According to PBEsol, MgNi4S6 in R-3, no. 148 (uniaxially strained by -1.5% along [0001], zero transverse strain) has an average DOS within approximately ±0.4 eV of the Fermi level of 0.575 states/eV per atom, an energy difference ΔE with respect to the unstrained lattice of 2.020 meV per atom and a uniaxial tensile stress (negative in compression) of -2.813 GPa. According to LDA, Ta4CoAl7 in Imm2, no. 44 has an average DOS within approximately ±0.4 eV of the Fermi level of 0.549 states/eV per atom, a degree of spin polarisation around E_F of -0.60 % and a largest local magnetic moment (spin contribution) of 0.301 μB. According to r2SCAN+D3(BJ), TaWS4 in P-3m1 (remark: doubtful) has an average DOS within approximately ±0.4 eV of the Fermi level of 0.306 states/eV per atom. According to PBE+D3(BJ), Hf3V2Te10 in P-3m1, no. 164 has an average DOS within approximately ±0.4 eV of the Fermi level of 0.522 states/eV per atom, a degree of spin polarisation around E_F of 44.72 % and a largest local magnetic moment (spin contribution) of 1.340 μB. At the r2SCAN level, ScMn2 in P63/mmc, no. 194 shows an average DOS within approximately ±0.4 eV of the Fermi level of 1.000 states/eV per atom. At the PBE level, Hf3MoN4 in Pmn21, no. 31 (ε_[001] = +2.4%, uniaxial) shows an average DOS within approximately ±0.4 eV of the Fermi level of 0.390 states/eV per atom. At the PBEsol level, Pt4GeSi3 in Cmc21, no. 36 shows an average DOS within approximately ±0.4 eV of the Fermi level of 0.255 states/eV per atom. At the WC level, Fe4AsP in P21/m, no. 11 (FM state) shows an average DOS within approximately ±0.4 eV of the Fermi level of 1.014 states/eV per atom, a degree of spin polarisation around E_F of -52.10 % and a largest local magnetic moment (spin contribution) of 2.342 μB. According to PBE, CdCo5O6 in P3m1, no. 156 (under 8 GPa pressure) (remark: doubtful) has an average DOS within approximately ±0.4 eV of the Fermi level of 0.796 states/eV per atom and a degree of spin polarisation around E_F of -58.27 %. At the PBEsol level, TiPO4 in Cmcm, no. 63 (remark: doubtful) shows an average DOS within approximately ±0.4 eV of the Fermi level of 0.268 states/eV per atom. As measured, FePt3 (Pm-3m) at ambient pressure has an ordered moment of 3.3 μB (for Fe). At the r2SCAN level, FePt3 in P4/mmm (at 3 GPa) shows an average DOS within approximately ±0.4 eV of the Fermi level of 0.698 states/eV per atom and a largest local magnetic moment (spin contribution) of 3.519 μB. According to LDA, SnZnSe2 in P4mm, no. 99 (under 2 GPa pressure) has an average DOS within approximately ±0.4 eV of the Fermi level of 0.269 states/eV per atom. According to revPBE, VTa2C3 in P-3m1, no. 164 (in the unit cell of HfTa2C3) has an average DOS within approximately ±0.4 eV of the Fermi level of 0.467 states/eV per atom. According to rVV10, InB5N5P in P3m1, no. 156 has an average DOS within approximately ±0.4 eV of the Fermi level of 0.155 states/eV per atom. According to PBEsol, Mo4AlSe8 in F-43m, no. 216 has an average DOS within approximately ±0.4 eV of the Fermi level of 0.378 states/eV per atom, a degree of spin polarisation around E_F of -22.41 % and a largest local magnetic moment (spin contribution) of 0.199 μB. At the GFN1-xTB (tight binding) level, SbB5N6 in P3m1 shows an average DOS within approximately ±0.4 eV of the Fermi level of 0.232 states/eV per atom. Experimentally, Sn (I41/amd) at ambient pressure has a shear modulus of 18 GPa, a Poisson's ratio of 0.33 (293 K, annealed) and a transverse speed of sound of 1594 m/s, or 1.594 km/s (293 K). Experimentally, Sn (phase not stated) at ambient pressure has a longitudinal speed of sound of 3.32 km/s (bulk (plate) velocity). Experimentally, Sn (β (tetragonal), I41/amd) at ambient pressure has a Young's modulus of 44 GPa. According to PBE, Sn in Immm, no. 71 (under 1 GPa pressure) has an average DOS within approximately ±0.4 eV of the Fermi level of 0.503 states/eV per atom, a G_Hill of 6.91 GPa, a Young's modulus (Voigt–Reuss–Hill average) of 19.86 GPa, a Voigt-Reuss-Hill Poisson ratio ν_VRH of 0.436, a polycrystalline longitudinal sound velocity of 2.908 km/s and a transverse sound velocity v_t of the polycrystalline aggregate of 0.980 km/s. According to PW91, Mo4Cr4CN7 in P3m1, no. 156 (remark: doubtful) has an average DOS within approximately ±0.4 eV of the Fermi level of 0.570 states/eV per atom. At the PBEsol level, Hf3Mo3C2N4 in P-3m1, no. 164 (under 20 GPa pressure) shows an average DOS within approximately ±0.4 eV of the Fermi level of 0.431 states/eV per atom. According to LAK, Ta4NbVN6 in P-6, no. 174 has an average DOS within approximately ±0.4 eV of the Fermi level of 0.148 states/eV per atom. At the r2SCAN level, NaMg14Nb in P-6m2, no. 187 ((11-20) in-plane biaxial strain of +3%) shows an average DOS within approximately ±0.4 eV of the Fermi level of 0.517 states/eV per atom. At the LDA level, W2MoReS8 in P3m1 shows an average DOS within approximately ±0.4 eV of the Fermi level of 0.293 states/eV per atom. At the optB88-vdW level, ZrTiSn2Te8 in P2/m, no. 10 shows an average DOS within approximately ±0.4 eV of the Fermi level of 0.564 states/eV per atom. At the PBEsol level, RuCoNiGe6 in C2/m, no. 12 shows an average DOS within approximately ±0.4 eV of the Fermi level of 0.451 states/eV per atom and a configurational energy (Imm2 ordering taken as zero) of 0.182 meV per atom. According to PBE, δ-MoN in P63mc (at 10 GPa) has an average DOS within approximately ±0.4 eV of the Fermi level of 0.401 states/eV per atom. According to PBEsol, ZnMn2Te4 in Fd-3m, no. 227 has an average DOS within approximately ±0.4 eV of the Fermi level of 0.477 states/eV per atom, a degree of spin polarisation around E_F of 42.19 % and a largest local magnetic moment (spin contribution) of 3.797 μB. According to PBEsol, Be12V in I4/mmm, no. 139 ((001) in-plane biaxial strain of +1%) has an average DOS within approximately ±0.4 eV of the Fermi level of 0.234 states/eV per atom, a degree of spin polarisation around E_F of 0.87 %, a largest local magnetic moment (spin contribution) of 0.370 μB, an energy difference ΔE with respect to the unstrained lattice of 1.583 meV per atom and a ⟨σ_∥⟩ (tension positive) of 3.370 GPa. At the LDA level, SnMoS2Se2 in P3m1, no. 156 ((0001) in-plane biaxial strain of -0.75%) shows an average DOS within approximately ±0.4 eV of the Fermi level of 0.212 states/eV per atom. At the PBEsol level, HfZr2NbO8 in P-42m, no. 111 (under 7.5 GPa pressure) (remark: doubtful) shows an average DOS within approximately ±0.4 eV of the Fermi level of 0.348 states/eV per atom. According to PBEsol, WPO5 in Pnma, no. 62 (remark: doubtful) has an average DOS within approximately ±0.4 eV of the Fermi level of 0.366 states/eV per atom. At the rVV10 level, YAlBN3 in P-3m1 shows an average DOS within approximately ±0.4 eV of the Fermi level of 0.285 states/eV per atom. At the r2SCAN level, Hf5ZrN6 in P-6m2 (-1% biaxial strain in the (0001) plane) shows an average DOS within approximately ±0.4 eV of the Fermi level of 0.242 states/eV per atom and a ⟨σ_∥⟩ (tension positive) of -6.855 GPa.